First-principles data

## K2Li2SeTe (space group P4mm)
DFT-HSE06 results
remark: doubtful
direction-averaged hole mass mh (harmonic mean): 0.734 m₀

## Zn4Si (space group I4/m), fixed Al4Si cell
DFT-PBEsol results
calculated band-gap energy: 0.00 eV

## Sn2GeSi5 (space group Cmm2)
DFT-PBEsol results
remark: without LO-TO splitting
ω_max(Γ): 448 cm-1

## CdZn4Te5 (space group P3m1), -1% equibiaxial strain in (0001)
r²SCAN+rVV10 results
strain energy: 1.852 meV per atom
avg. in-plane stress (+ = tension): -1.026 GPa

## AlZr3 (space group P-6m2)
DFT-r2SCAN results
formation energy per atom: -0.09 eV atom⁻¹

## Ba2Y2AsP (space group Imma)
DFT-PBEsol results
remark: without LO-TO splitting
ω_max(Γ): 240 cm-1

## GaO (space group Imm2), +1% uniaxial strain along [010]
DFT-r2SCAN results
strain energy: 0.455 meV per atom
uniaxial stress (+ tensile, − compressive): 0.949 GPa

## Fr2RbBiH3F3 (space group Fmm2)
HSE12 results
mean atomic volume: 24.6 Å³ per atom

## H2Mg2O3 (space group P-3m1)
AFQMC results
cohesive energy: 4.507 eV atom⁻¹

## Cs2ZrBrCl5 (space group Cm)
DFT-PBEsol results
modulus of rigidity (Hill average): 6.02 GPa
Young's modulus E in the Hill approximation: 15.53 GPa
maximum phonon frequency at Γ (simulation cell): 310.5 cm-1
ΔH_mix relative to Cs2ZrCl6 (P-3m1) and Cs2ZrBr6 (P-3m1): 2.448 meV per atom
ν_VRH: 0.291
polycrystalline longitudinal sound velocity: 2.365 km/s

## W6B3C (space group Amm2)
DFT-r2SCAN results
lowest zone-centre optic mode frequency (negative when imaginary): 73.60 cm-1

## LaRuAsO (space group P4/nmm)
DFT (LDA) results
average DOS within approximately ±0.2 eV of the Fermi level: 0.264 states/eV per atom

## orthorhombic bismuth sulfide
HSE06+D3(BJ) results
formation energy per atom: -0.53 eV atom⁻¹
observed: formation enthalpy -143.1 kJ/mol (298 K, tabulated standard enthalpy of formation)

## AlB3N4 (space group P-4m2)
DD-RSH-CAM results
calculated Eg^dir: 5.705 eV

## TiTaSb (space group I4/mmm)
DFT (LDA) results
mean atomic volume: 18.6 Å³ per atom

## Hg2Cd3S5 (space group R3m)
DFT-r2SCAN results
remark: without LO-TO splitting
ω_max(Γ): 290 cm-1

## BaLaF5 (space group C2/c)
DFT-PBEsol results
relative permittivity εr (electronic contribution, averaged over directions): 2.645
long-wavelength index of refraction (isotropic average): 1.626

## PbHgSTe (space group Pmm2)
DFT-r2SCAN results
direction-averaged hole mass mh (harmonic mean): 0.802 m₀

## SO2 (space group P1), at 2 GPa
N12-SX results
calculated Eg^dir: 4.617 eV

## SrAl2PtPb (space group I4mm)
DFT (LDA) results
remark: doubtful: it includes the strain energy of another functional's geometry
formation energy per atom: -0.67 eV atom⁻¹

## W6IrAl (space group Pm-3)
DFT-PBEsol results
formation energy per atom: -0.06 eV atom⁻¹

## CsLiI2 (space group P4/nmm), -1.5% [001] uniaxial strain
DFT-r2SCAN results
unit cell dimension a: 5.631 angstrom
c: 10.49 angstrom
density ρ: 3.930 g/cm³
mean NN distance: 3.036 angstrom
shortest Li–X distance (X in the first shell): 2.694 angstrom
longest Li–X distance (X = first-shell neighbor): 2.958 angstrom

## ZrSnSe4 (space group P2/m)
r²SCAN+D3(BJ) results
mean bond length between the Se site and its 3 nearest neighbours: 2.711 angstrom

## InZrTe (space group P4/nmm)
DFT-PBEsol results
remark: without LO-TO splitting
ω_max(Γ): 239 cm-1

## Pb4HgSTe4 (space group R3m)
PET-OMAD-S (machine-learned potential) results
formation energy per atom: -0.15 eV atom⁻¹

## potassium aurate (space group Cmcm), -0.75% equibiaxial strain in (001)
HSE06+BSE results
EB of the lowest-lying direct exciton: 2.267 eV

## TaW3 (space group Immm)
rev-vdW-DF2 results
formation energy per atom: -0.09 eV atom⁻¹

## KZnHgGaSe4 (space group I-4)
mBJ results
remark: doubtful
direction-averaged hole mass mh (harmonic mean): 0.973 m₀

## Zn2CdTe3 (space group Cmc21)
optB86b-vdW+U results
calculated Eg^dir: 1.181 eV

## Be3Cu5S6Se2 (space group P3m1)
DFT-PBEsol results
average DOS within approximately ±0.4 eV of the Fermi level: 0.475 states/eV per atom
modulus of rigidity (Hill average): 30.19 GPa
Young's modulus E in the Hill approximation: 81.58 GPa
elastic stiffness constant C11: 123.5 GPa
elastic stiffness constant C12: 67.88 GPa
elastic stiffness constant C13: 69.11 GPa

## TiV2CN2 (space group P-3m1)
DFT-HSE06 results
elastic stiffness constant C33: 572.4 GPa
elastic stiffness constant C44: 222.6 GPa
ν_VRH: 0.232
polycrystalline longitudinal sound velocity: 10.02 km/s
S-wave velocity of the polycrystalline material: 5.917 km/s
elastic-constant Debye temperature TD: 944.1 K

## TaNbInC (space group P-6m2)
r²SCAN+SOC results
mean atomic volume: 15.7 Å³ per atom